compound  symmetry  system  method  result  experiment
GaAl2Sb3  I-4m2  -  PET-OMAD-S (machine-learned potential)  C44 36.85 GPa  -
Fe2Pt3Ni3  P4mm  -  PET-OMat-S (machine-learned potential)  C44 119.8 GPa; polycrystalline Poisson's ratio ν (Hill average) 0.243; longitudinal wave velocity of the polycrystalline aggregate 4.372 km/s; speed of sound (shear waves, polycrystal) 2.548 km/s; Debye temperature from elastic constants 357.5 K  -
InN5Y4  R-3m  -  MACE-MPA-0 (machine-learned potential)  C44 88.20 GPa; polycrystalline Poisson's ratio ν (Hill average) 0.238; longitudinal wave velocity of the polycrystalline aggregate 6.790 km/s; speed of sound (shear waves, polycrystal) 3.982 km/s; Debye temperature from elastic constants 539.3 K  -
face-centered cubic Pt  -  -  PBE  C44 64.70 GPa; polycrystalline Poisson's ratio ν (Hill average) 0.397; longitudinal wave velocity of the polycrystalline aggregate 3.919 km/s; speed of sound (shear waves, polycrystal) 1.618 km/s; Debye temperature from elastic constants 218.0 K  C44 77 GPa (fcc), Poisson's ratio 0.38 (polycrystal, 295 K), longitudinal speed of sound 4080 m/s (fcc, 293 K), transverse speed of sound 1730 m/s (293 K), Debye temperature 230 K (moderate-temperature value)
BaPb2P2  P-3m1  -  PET-OMat-S (machine-learned potential)  C44 3.95 GPa; polycrystalline Poisson's ratio ν (Hill average) 0.330; longitudinal wave velocity of the polycrystalline aggregate 2.688 km/s; speed of sound (shear waves, polycrystal) 1.355 km/s; Debye temperature from elastic constants 141.9 K  -
IrNi3Si8  P4/mmm  -  MACE-MPA-0 (machine-learned potential)  C44 53.98 GPa  -
delta-NNb  -  same cell size and shape as ZrN  vdW-DF-cx  C44 67.74 GPa; polycrystalline Poisson's ratio ν (Hill average) 0.288; longitudinal wave velocity of the polycrystalline aggregate 6.609 km/s; speed of sound (shear waves, polycrystal) 3.604 km/s; Debye temperature from elastic constants 523.7 K  unstrained NNb (Fm-3m): C44 117 GPa (295 K, neutron scattering), Poisson's ratio 0.26 (sound velocity), Debye temperature 363 K (calorimetric, heat capacity); unstrained NNb (hexagonal epsilon-NNb, P63/mmc): longitudinal speed of sound 8.77 km/s (ceramic, 300 K, ultrasonic interferometry), transverse speed of sound 4.91 km/s (ceramic, 300 K, ultrasonic interferometry)
Ge5SiN8  R-3m  -  PET-OMat-S+D3(BJ) (machine-learned potential)  C44 161.1 GPa  -